Simulation summary

Calculations on V2CN (P4/mmm) (-2.4% biaxial strain in the (110) plane, other dimensions held) with LDA yield a lowest optical phonon at the zone centre (negative if imaginary) of 195.3 cm⁻¹.

Calculations on PbZr2Si3 (C2/m, no. 12) with PET-OMat-S (machine-learned potential) yield a shear modulus (Hill average) of 58.45 GPa and a Young's modulus (Hill average) of 147.6 GPa.

Calculations on calcium nitride fluoride (Ca2NF) (P-3m1, no. 164) with SevenNet-0+D3(BJ) (machine-learned potential) (remark: without LO-TO splitting) yield a highest zone-center phonon of 499 cm⁻¹.

With PBEsol, we obtain for Ge4Si3C (Cm) (-3.6% biaxial strain in the (001) plane) a volume of 18 Å³ per atom.

Calculations on fluorite-type nickel disilicide with LDA yield a volume of 13 Å³ per atom. When it is measured, the volume is 13.17 Å³/atom (diffraction).

With PBEsol, we obtain for HZO (HfZrO4) (P-4m2, no. 115) (+1.5% biaxial strain in the (001) plane) a static dielectric constant of 152. When Hf0.5Zr0.5O2 (ferroelectric orthorhombic, Pca21) is measured, the static permittivity is 40 (film, 10 nm, C-V measurement).

With PBE, we obtain for Ti2Zr (P6/mmm, no. 191) a density of states within about 0.2 eV of the Fermi level of 1.103 states/eV per atom and a mean Fermi velocity of 2.422 10⁵ m/s.

With HSE06@PBE, we obtain for HgCdS2 (Cm, no. 8) (+1% uniaxial strain along [100]) a calculated smallest direct gap of 1.155 eV.

Calculations on VTiSi4 (F222, no. 22) (+2% biaxial strain in the (100) plane, other dimensions held) with LDA yield a density of states within about 0.2 eV of the Fermi level of 0.368 states/eV per atom.

Calculations on Hf3P2S3 (P-62m, no. 189) (-0.5% biaxial strain in the (0001) plane) with MACE-MPA-0 (machine-learned potential) yield a volume of 19 Å³ per atom.

With r2SCAN+D3(BJ), we obtain for NaK5Se3 (P-62m, no. 189) (remark: doubtful: it includes the strain energy of another functional's geometry) a formation energy of -1.1 eV per atom.

Calculations on HfZr2S3Se3 (P3m1) (-1.5% uniaxial strain along [11-20]) with r2SCAN+D3(BJ) yield a volume of 24 Å³ per atom.

With PET-OMat-S (machine-learned potential), we obtain for iron (Fe) (Fm-3m, no. 225) a bulk modulus of 107 GPa. In experiments on Fe (α, Im-3m), the bulk modulus is 168 GPa (300 K).

With PBE, we obtain for InCuO (P-42m) a formation energy of -0.4 eV per atom.

Calculations on rocksalt strontium selenide (Fm-3m, no. 225) (-2.4% uniaxial strain along [001]) with GLLB-SC yield a hole mass (harmonic mean over directions) of 0.532 m_e.

Calculations on Si5GeSb8 (Pm, no. 6) (+3% uniaxial strain along [100], other dimensions held) with LDA yield a calculated band gap of 0.0 eV.

With PBE, we obtain for Li5AsO (F-43m, no. 216) an electron effective mass of 0.08 electron masses.

Calculations on SnGeSi2O8 (Pmmm, no. 47) (+1.6% uniaxial strain along [010]) with LDA yield an electron effective mass of 0.29 electron masses.

Calculations on SnCo3Mo3GeSi2 (Pm, no. 6) with LDA yield a density of states within about 0.2 eV of the Fermi level of 0.871 states/eV per atom.

With PET-MAD-S 1.6 (machine-learned potential), we obtain for Hf4NbN5 (I4/mmm) (remark: without LO-TO splitting) a highest zone-center phonon of 572 cm⁻¹.

With rVV10, we obtain for Ge2V2Te5 (P-3m1, no. 164) (-1.5% biaxial strain in the (0001) plane, other dimensions held) a density of states within about 0.2 eV of the Fermi level of 0.850 states/eV per atom, a spin polarisation near the Fermi level of 95.14 %, a largest spin moment on one atom of 2.001 μB, an energy relative to the unstrained cell of 3.951 meV/atom and a mean in-plane stress, positive in tension of -1.498 GPa.

With r²SCAN, we obtain for VNb3O8 (Cmmm, no. 65) a magnetic moment of 0.3 μB per atom.

Calculations on Tl2ClBr (R-3m, no. 166) with MS2 yield a volume of 34 Å³ per atom.

With PBEsol, we obtain for AgNa3O (Pm-3m, no. 221) a volume of 20 Å³ per atom.

Calculations on O3-lithium nickel oxide (+2.4% biaxial strain in the (0001) plane) with PBEsol yield a magnetic moment of 0.2 μB per atom.

With r²SCAN, we obtain for Co2TiAg (Pmm2) (remark: doubtful) a magnetic moment of 0.5 μB per atom.

Calculations on orthorhombic rhodium germanide (+2.4% shear strain between [001] and [010]) with PBE yield a mean distance to the nearest neighbour of 2.493 Å, a shortest distance from Ge to its first shell of neighbours of 2.493 Å and a longest distance from Ge to its first shell of neighbours of 2.933 Å.

With PBE, we obtain for WNbCN (Pmma, no. 51) a density of states within about 0.2 eV of the Fermi level of 0.236 states/eV per atom.

With PBEsol, we obtain for Sn3C2Ge (P6_3mc, no. 186) a lattice constant a of 3.754 Å, a lattice constant c of 19.22 Å, a density of 6.410 g/cm³, a mean distance to the nearest neighbour of 2.260 Å, a shortest distance from Ge to its first shell of neighbours of 2.518 Å and a longest distance from Ge to its first shell of neighbours of 2.638 Å.

With PBEsol, we obtain for GeSiCSn (Pm, no. 6) (-1.5% biaxial strain in the (010) plane) a lattice constant a of 6.600 Å, a lattice constant b of 3.308 Å, a lattice constant c of 6.661 Å, a density of 5.418 g/cm³, a mean distance to the nearest neighbour of 2.089 Å and a shortest distance from Si to its first shell of neighbours of 1.834 Å.

Calculations on cobalt aluminide (CoAl) (R-3m, no. 166) (C2/m order) with optB88-vdW yield a magnetic moment of 0.3 μB per atom.

Calculations on AlB2-type VB2 (P6/mmm) with rSCAN yield a density of states within about 0.2 eV of the Fermi level of 0.384 states/eV per atom and a mean Fermi velocity of 5.030 10⁵ m/s.